crystal & space group & system & theory & result & lab value \\
\hline
PbSe & Cmcm, No. 63 & - & rev-vdW-DF2 & formation energy -0.52 eV per atom & PbSe (Fm-3m): formation enthalpy = -99.2 kJ/mol (give or take 0.031, by oxide-melt solution calorimetry) \\
Os$_{2}$FeSb & Fm$\bar{3}$m, No. 225 & (311) slab & r2SCAN & electron work function 4.63 eV & - \\
GaN & - & (21$\bar{3}$0) slab & r2SCAN & specific surface energy 1.96 J/m2 & - \\
Mg$_{2}$ScSbN$_{4}$ & P2/c, No. 13 & - & r²SCAN+rVV10 & net magnetization 0.00 μB/atom & - \\
MnAs$_{2}$ & Pnnm, No. 58 & - & r2SCAN & maximum local magnetic moment 3.26 Bohr magnetons; saturation magnetic polarisation J$_{s}$ 0.00 T; absolute spin polarisation at the Fermi level 0.00 %; energy of the lowest non-ferromagnetic order relative to the ferromagnetic state -33 meV per magnetic atom & - \\
ScTi$_{2}$Mo$_{2}$Ru$_{2}$ & R$\bar{3}$m, No. 166 & - & r2SCAN & K$_{0}$ 198 GPa & - \\
MgPd$_{2}$Al & I4/mmm, No. 139 & (114) slab, slab: large & BEEF-vdW, on RPBE's structures & BEEF-vdW hydrogen adsorption energy E$_{ads}$ -0.10 eV; E$_{ads}$ of CO (BEEF-vdW) -0.58 eV; hydrogen adsorption energy minus CO adsorption energy calculated with the BEEF-vdW functional 0.48 eV & - \\
ScNi$_{3}$Cu$_{2}$ & P2$_{1}$3, No. 198 & (100) slab & r2SCAN & electron work function 4.62 eV & - \\
Zn8Se7S & F-43m & (211) surface & r2SCAN & specific surface energy 0.72 J/m2 & - \\
Nb$_{6}$I$_{13}$F & Aea2, No. 41 & - & HSE06 & theoretical electronic band gap 0.97 eV & - \\
Zr$_{2}$Fe$_{3}$Ni & P1, No. 1 & (110) slab & r2SCAN & specific surface energy 2.33 J/m2 & - \\
Pb$_{3}$SnO$_{8}$ & Immm, No. 71 & - & HSE06 & theoretical minimum direct energy gap 0.58 eV & - \\